First-principles data

[GGA-PBE] cubic barium difluoride (space group Fm3̄m): static dielectric constant = 9.0; vs expt.: static permittivity 7.32 (292 K, 500 Hz to 100 GHz)
[GGA-PBEsol] Ba₂PCl (space group R3̄m), (101̄0) in-plane biaxial strain of -1.5% (remark: doubtful): static dielectric constant = 16.6
[GGA-PBE] SnSiO₄ (space group P2): static dielectric constant = 6.9
[GGA-PBE] ZnF2 (space group Fm-3m): static dielectric constant = 15.4
[GGA-PBE] Mg2CdZnO4 (space group P3m1), +1.2% biaxial strain in the (11-20) plane (remark: doubtful): static dielectric constant = 8.9
[GGA-PBE] MgCdTe2 (space group Cm): static dielectric constant = 9.7
[PBE+D3(BJ)] WMo₃S₅Se₃ (space group Pm), +1% axial strain in the [010] direction: static dielectric constant = 13.3
[GGA-PBE] thallium telluride Tl₂Te₅ (space group I4/m) (remark: doubtful): static dielectric constant = 35.0
[GGA-PBE] scandium orthoaluminate perovskite, (001) in-plane biaxial strain of +1.2%: static dielectric constant = 20.6
[GGA-PBEsol] alpha-cristobalite silicon dioxide (space group P4₁2₁2), (001) in-plane biaxial strain of +0.75%: static dielectric constant = 4.0; vs expt.: unstrained SiO2 (cristobalite, P41212): static permittivity 3.81 (ceramic, microwave frequency)
[GGA-PBEsol] alpha-gallia, (0001) in-plane biaxial strain of -1.2%: static dielectric constant = 14.3; vs expt.: Ga2O3 (alpha, corundum, R-3c): static permittivity 18.01 (film, along c, 300 K, infrared ellipsometry with LST relation)
[r²SCAN] PbFCl-type BaFI: static dielectric constant = 9.2; vs expt.: static permittivity 8.8
[GGA-PBEsol] wurtzite CdS (space group P63mc), +2.4% biaxial strain in the (0001) plane (remark: doubtful): static dielectric constant = 10.1; vs expt.: unstrained CdS (hexagonal, P63mc): static permittivity 8.9 (single crystal)
[GGA-PBEsol] zinc-blende ZnS (space group F-43m): static dielectric constant = 9.0; vs expt.: static permittivity 8.32 (experimental value quoted from earlier work)
[GGA-PBEsol] antifluorite dipotassium selenide, +3% (001) biaxial strain, out-of-plane dimension fixed: static dielectric constant = 6.8
[LDA] Al₂CS (space group P3m1): static dielectric constant = 11.4
[LDA] cubic barium dichloride, [001] axis strained by +1.5%, remaining dimensions unchanged: static dielectric constant = 7.1; vs expt.: unstrained BaCl2 (Pnma): static permittivity 11.4 (293 K, anhydrous)
[GGA-PBEsol] K2CaC2O6 (space group R-3m), +1.5% uniaxial strain along [1-100]: static dielectric constant = 7.4
[GGA-PBE] K₂NaAlF₆ (dipotassium sodium aluminum hexafluoride) (space group Fm3̄m): static dielectric constant = 7.3
[GGA-PBEsol] indium aluminum nitride InAl₄N₅ (space group R3̄m), (0001) in-plane biaxial strain of -0.75%: static dielectric constant = 21.4
[GGA-PBEsol] CsCNS (space group Pnma): static dielectric constant = 6.0
[r²SCAN] Be₃ZnS₃Se (space group R3m): static dielectric constant = 7.9
[GGA-PBE] magnesium zinc oxide MgZnO₂ (space group P4/mmm), (100) in-plane biaxial strain of -2.25%: static dielectric constant = 16.1
[GGA-PBE] Mg₂SnSiO₆ (space group R3), (0001) in-plane biaxial strain of +3%: static dielectric constant = 12.9
[RPBE+D4] 2H-aluminium nitride, under +3.6% shear between [0001] and [11̄00]: static dielectric constant = 8.4; vs expt.: unstrained AlN (wurtzite, P63mc): static permittivity 8.5 (approximate)
[GGA-PBEsol] LiNbO2 (space group P63/mmc), +2% biaxial strain in the (11-20) plane, other dimensions held: static dielectric constant = 16.5
[PBE+D3(BJ)-ATM] scandium indium nitride ScInN₂ (space group P4/mmm) (remark: doubtful): static dielectric constant = 62.6
[LDA] Th2N2Se (space group I4/mmm): static dielectric constant = 38.7
[GGA-PBEsol] rock salt calcium monotelluride: static dielectric constant = 12.4
[GGA-PBEsol] aluminum lutetium oxide AlLuO₃ (space group P3m1): static dielectric constant = 12.0; vs expt.: AlLuO3 (orthorhombic, Pnma): static permittivity 12 (film, accumulation capacitance)
[GGA-PBE] chalcopyrite AgGaS2 (space group I-42d), started as Cc (remark: doubtful): static dielectric constant = 10.5; vs expt.: static permittivity 8.41 (average over crystal directions)
[GGA-PBEsol] CaSb2O6 (space group P-31m), on the lattice of PbSb2O6: static dielectric constant = 12.3